formula; symmetry; measured; functional; volume [Å3/atom]
La2CoCrO6; No. 148; -; r2SCAN+U; 11.4
KCuF4; C2/m; -; HSE06 hybrid DFT; 14.7
alpha-thorium chloride; -; ThCl4 (I41/amd): volume = 26.98 Å³/atom (diffraction); r2SCAN meta-GGA; 27.3
CsPd4As2; No. 166; -; r2SCAN meta-GGA; 21.9
SrCa2Cl6; C2/c; -; r2SCAN meta-GGA; 26.2
antimony selenide iodide; No. 62; volume = 31.15 Å³/atom (diffraction); r2SCAN+D4; 34.5
double perovskite Sr2InSbO6; -; -; DFT (PBE); 13.9
Rb2TiBr6; Fm-3m; -; r2SCAN+rVV10; 31.2